DFT results

orthorhombic PbTlLiO$_{4}$ (Imma) / r²SCAN / volume per atom 14.3 A^3/atom
orthorhombic TiZrTe (Pnma) / vdW-DF-cx / volume per atom 19.8 A^3/atom
V2BN (Cmcm) / r²SCAN / volume per atom 8.8 A^3/atom
monoclinic K$_{2}$Sb$_{4}$S$_{7}$ (C2/c) / r²SCAN+rVV10 / volume per atom 26.9 A^3/atom; vs measured: volume = 27.20 Å³/atom (diffraction)